Calculated properties

Calculations on U3Pd3Sb4 (space group #220) with DFT (PBEsol) yield an a of 9.586 angstrom. As measured, it has a = 9.684 Å.

Calculations on MgPdF4 (space group #65) with MS0 yield a theoretical band gap of 0.0 eV.

With DFT (PBEsol), we obtain for NbCu2 (space group #191) a bulk modulus B of 185 GPa.

With DFT (PBEsol), we obtain for HfNbCSn (space group P63mc) a bulk modulus B of 164 GPa.

Calculations on a neutral vacant oxygen site (site 2 of 4) in Lu2Si2O7 (space group #92) (44-atom host supercell) with hybrid DFT (HSE06) yield a mean outward displacement of first-shell atoms from the defect site of -0.199 angstrom and a largest displacement magnitude among host-lattice atoms of 0.214 angstrom.

With hybrid DFT (HSE06), we obtain for the (100) facet of BaVNiP2 (space group #119) (7.7-Å-thick slab) (remark: doubtful: it includes the strain energy of another functional's geometry) a surface energy γ of 1.2 J/m2.

With DFT (PBEsol), we obtain for the (10-10) facet of Na3Ba3PBi2 (space group #189) (21.7-Å-thick slab) an E_vac − E_CBM of 2.6 eV.

Calculations on Se substituting for P in SrYPt2P2 (space group P-3m1) (1 in 8) with DFT (r2SCAN) yield a DOS within ~0.4 eV of E_F of 0.249 states/eV per atom.

Calculations on Co2AgCu (space group I4/mmm) with MACE-MPA-0 (machine-learned potential) yield an elastic stiffness c44 of 65.39 GPa and an isotropic Poisson ratio (VRH) of 0.352.

Calculations on a neutral copper interstitial defect in Pb5S2Se3 (space group #12) (vs. pure elements, 30 atoms/cell) with revTPSS (remark: doubtful: it includes the strain energy of another functional's geometry) yield a formation energy of 1.4 eV.

Calculations on a neutral oxygen interstitial defect in YScAuAg (space group #216) (32-atom host supercell) with hybrid DFT (HSE06) yield a DOS within ~0.4 eV of E_F of 0.522 states/eV per atom.

Calculations on the (110) surface of Hf3In4 (space group P4/mbm) (14.3 Å film) with DFT (PBEsol) yield a surface energy γ of 1.2 J/m2.

With HSE12s, we obtain for a neutral vacant copper site in PdNiCu (space group #107) (27-atom host supercell) (remark: doubtful) a total spin moment per cell of 9.237 μB.

With OFR2, we obtain for the (110) facet of AgTeSe4 (space group #13) (7.9-Å-thick slab) a workfunction of 4.9 eV.

With MS0, we obtain for Sc2Ag2CrW3O16 (space group #115) a theoretical band gap of 1.8 eV.

Calculations on the (100) facet of LaPdAuSn2 (space group #129) (9.2-Å-thick slab) with DFT (r2SCAN) yield a workfunction of 4.1 eV.

Calculations on Be4B (space group #129) with v2-sregTM yield a DOS within ~0.4 eV of E_F of 0.089 states/eV per atom.

With DFT (r2SCAN), we obtain for NbSnPt2S8 (space group #12) a DOS within ~0.4 eV of E_F of 0.196 states/eV per atom.

With DFT (r2SCAN), we obtain for TaNb4Ga3 (space group C2/c) an a of 11.47 angstrom, a lattice parameter b of 10.27 angstrom and a cell length c of 5.103 angstrom.

With hybrid DFT (HSE06), we obtain for a neutral titanium-on-zirconium antisite defect (site 2 of 2) in Zr3Ti2N5 (space group #139) (vs. pure elements, 50 atoms/cell) (remark: doubtful: it includes the strain energy of another functional's geometry) a formation energy of 0.2 eV.

Calculations on an isolated sheet of AsSe2 (space group #12) (5 layers thick) with vdW-DF2 yield a m_e* of 0.20 mₑ.

Calculations on Sr4Li4Cu3AgO8 (space group #6) with SevenNet-0 (machine-learned potential) yield a formation energy from the elements of -1.7 eV atom⁻¹.

With r2SCAN+D3(BJ)-ATM, we obtain for O substituting for N (site 2 of 2) in Ga7N2P3As2 (space group P1) (1 in 4) a substitution energy E_sub of -1.7 eV.

Calculations on P substituting for N (next to 1 N) in BaWN3 (space group C2/m) (1 in 18) with DFT (r2SCAN) yield an average distance from the dopant site to its nearest neighbor of 1.725 angstrom and a relative change in mean atomic volume of 1.542 %.

Calculations on an isolated sheet of HfTaSe2Te2 (space group #10) (2 layers thick) with r2SCAN+rVV10+SOC yield a DOS within ~0.2 eV of E_F of 0.448 states/eV per atom.

Calculations on the (11-20) facet of LuTeH (space group #187) (3.9-Å-thick slab) with hybrid DFT (HSE06) yield a theoretical band gap of 1.5 eV.

With HSEsol, we obtain for Y3Ir2RhZn3 (space group #189) a DOS within ~0.4 eV of E_F of 0.389 states/eV per atom.

With PBEsol+D3(BJ), we obtain for the (11-20) facet of KNaGe2As2 (space group #156) (5.7-Å-thick slab) (remark: doubtful: it includes the strain energy of another functional's geometry) a surface energy γ of 0.6 J/m2.

Calculations on Ag2HgSiOTeSe2 (space group #8) with DFT (PBEsol) yield a formation energy from the elements of -0.4 eV atom⁻¹.

With DFT (r2SCAN), we obtain for a neutral Ga vacancy (site 1 of 5) in Ga7AlSb8 (space group Pmm2) (32-atom cell) a mean outward displacement of first-shell atoms from the defect site of -0.220 angstrom and a largest displacement magnitude among host-lattice atoms of 0.232 angstrom.

With DFT (r2SCAN), we obtain for a neutral Si vacancy (3-fold site) in Sr3Si5 (space group P31m) (48-atom cell) a mean outward displacement of first-shell atoms from the defect site of 0.063 angstrom and a largest displacement magnitude among host-lattice atoms of 0.123 angstrom.

With PBEsol+DMFT, we obtain for a chromium substitutional on magnesium in antifluorite Mg2Ge (sublattice concentration 1/32) a largest paramagnetic-state d-shell local moment at long times of 4.512 μB and a max. instantaneous d moment of 4.574 μB.